Compound, Space group, Case, Method, Volume [Å³/atom], experimental value
wurtzite boron monophosphide, -, -, CHGNet 0.3.0 (machine-learned potential), 12, BP (F-43m): volume = 11.68 Å³/atom (diffraction)
infinite-layer CaCuO₂, -, under 10 GPa pressure, PBE+D3, 11, -
double perovskite barium magnesium tungstate, -, -, DFT (LDA), 13, volume = 13.32 Å³/atom (diffraction)
cubic dimagnesium silicide (Mg₂Si), Fm3̄m, -, PET-OMat-S (machine-learned potential), 22, volume = 21.22 Å³/atom (diffraction)
cubic TaWVRu, F4̄3m, -, DFT-r2SCAN, 15, -
tetragonal WCu₂Pt, P4/mmm, -, DFT-PBE, 14, -
CaSi2, I4/mmm, -, DFT (LDA), 22, CaSi2 (P-3m1): volume = 22.25 Å³/atom (diffraction)
cubic caesium auride (CsAu), Pm3̄m, -, DFT-PBEsol, 36, volume = 38.71 Å³/atom (diffraction)
wurtzite cadmium monosulfide, P6₃mc, -, LDA+U, 24, volume = 25.12 Å³/atom (diffraction)
zinc monoselenide (ZnSe), -, -, LAK, 24, volume = 22.55 Å³/atom (diffraction)
luzonite Ga3AlAs4, P-43m, -, PET-MAD-S 1.6 (machine-learned potential), 23, -
CrB-type nickel monoboride, -, (001)-plane biaxial strain: +3%, WC, 8, unstrained NiB (Cmcm): volume = 8.02 Å³/atom (diffraction)
tetragonal WMoGe₂Si₂, P4/mmm, -, optB88-vdW, 15, -
cubic boron nitride (BN), F4̄3m, under 8 GPa pressure, DFT-PBE, 6, BN (F-43m) at ambient pressure: volume = 5.91 Å³/atom (diffraction)
rock-salt NaCl, Fm-3m, -, DFT-PBEsol, 22, "volume = 22.43 Å³/atom (298 K, diffraction)"
rhombohedral calcium carbodiimide (CaCN₂), R3̄m, under 4 GPa pressure, PET-OMat-S (machine-learned potential), 14, CaCN2 (R-3m) at ambient pressure: volume = 14.54 Å³/atom (diffraction)
trigonal CaMg₂Bi₂, P3̄m1, -, WC, 30, volume = 29.76 Å³/atom (diffraction)
B2NP, Cm, -, PET-OMat-S+D3(BJ) (machine-learned potential), 10, -
cubic dirubidium sulfide, -, -, DFT-r2SCAN, 39, volume = 37.31 Å³/atom (diffraction)
B2 CoAl, Pm-3m, +0.8% biaxial strain in the (001) plane, DFT-PBEsol, 11, -
rock-salt magnesium monosulfide, -, -, DFT-PBEsol, 17, volume = 17.61 Å³/atom (diffraction)
wurtzite CuI, P63mc, -, GFN1-xTB (tight binding), 30, volume = 28.51 Å³/atom (diffraction)
tetragonal indium metal (In), I4/mmm, (001)-plane biaxial strain: +0.5%, DFT-r2SCAN, 26, unstrained In (I4/mmm): volume = 26.02 Å³/atom (diffraction)
aluminium arsenide (AlAs), -, +1.5% strain applied along the [111] axis, GFN1-xTB (tight binding), 22, unstrained AlAs (F-43m): volume = 22.67 Å³/atom (diffraction)
tetragonal AlB₂N₃, I4̄m2, (001)-plane biaxial strain: +0.8%, DFT-PBEsol, 7, -
cubic Ag₃Pb, Pm3̄m, -, PET-OMAD-S (machine-learned potential), 19, -
tetragonal Mg₂AgAuSb₂, P4̄m2, -, DFT-PBEsol, 22, -
orthorhombic osmium diboride, -, (010)-plane biaxial strain: -1.2%, MACE-MPA-0 (machine-learned potential), 9, unstrained OsB2 (Pmmn): volume = 9.14 Å³/atom (diffraction)
tetragonal ZrVN, P4/nmm, -, DFT-PBEsol, 12, -
cubic potassium hydride (KH), Fm3̄m, -, TPSS, 23, volume = 23.15 Å³/atom (diffraction)
orthorhombic CaGa, Cmcm, -, PBE+D3(BJ), 25, -
chalcopyrite AISe, -, -, DFT-PBEsol, 27, volume = 27.27 Å³/atom (diffraction)